Simulation summary

compound & space group & case & theory & remark & result & expt. \\
\hline
CoAgCuPd & P3m1, #156 & +2.4% biaxial strain in the (0001) plane & r2SCAN & - & density of states within about 0.4 eV of the Fermi energy 0.707 states/eV per atom; spin polarisation near the Fermi level -59.56 %; maximum atom-resolved spin moment 2.059 μB & - \\
InCu2AuSn2 & I4mm, #107 & on the lattice of AgCu2AuSn2 & PBE & - & density of states within about 0.2 eV of the Fermi energy 0.352 states/eV per atom & - \\
Cu2InGaO4 & P-3m1, #164 & - & WC & doubtful & harmonic average of the effective mass of holes over crystal directions 2.950 m₀ & - \\
GaAl5P3As3 & P3m1 & +1% biaxial strain in the (0001) plane & r2SCAN & - & effective mass of electrons 0.35 m₀ & - \\
marcasite FeS2 & - & -2% biaxial strain in the (001) plane & HSE06 & - & calculated direct gap E_g,dir 2.728 eV & - \\
TaNbP2 & P-6m2 & - & r2SCAN & without LO-TO splitting & ω_max(Γ) 387 cm-1 & - \\
TiBr2 & - & ultrathin sheet, +1.2% uniaxial strain along a shortest lattice vector & r2SCAN+rVV10 & - & ionization potential (IP) 4.59 eV & - \\
SnSe & - & ultrathin sheet & PBEsol & - & electron affinity 3.51 eV & - \\
TiTaC2 & P4/mmm & - & PET-OMat-S (machine-learned potential) & without LO-TO splitting & ω_max(Γ) 622 cm-1 & - \\
Pb2ZnI6 & P3m1, #156 & on the lattice of Pb2CdI6 & PBEsol & - & calculated direct gap E_g,dir 1.564 eV & - \\
MoTe2 & - & ultrathin sheet, +1.6% uniaxial strain in its plane, at right angles to a shortest lattice vector & LDA & - & effective mass of electrons 0.53 m₀ & - \\
BaFe2SnO6 & P4/mmm, #123 & - & rigid-ion Morse (force field) & - & atomic volume 11.8 A^3/atom & - \\
27R-SiC & R3m & - & GFN1-xTB (tight binding) & - & calculated energy band gap 2.33 eV & SiC (6H, P63mc): band gap 3.02 eV (298 K) \\
LiCa2LaTi4O12 & I4/mmm, #139 & - & LAK & doubtful & harmonic average of the effective mass of holes over crystal directions 1.276 m₀ & - \\
ZrS & P4/nmm & -1.5% biaxial strain in the (001) plane & revPBE & - & density of states within about 0.2 eV of the Fermi energy 0.731 states/eV per atom; elastic strain energy 6.970 meV per atom; mean in-plane stress (negative in compression) -3.604 GPa & - \\
LiIrGa2 & Fm-3m & - & BLYP & - & atomic volume 15.1 A^3/atom & volume 13.53 Å³/atom (diffraction) \\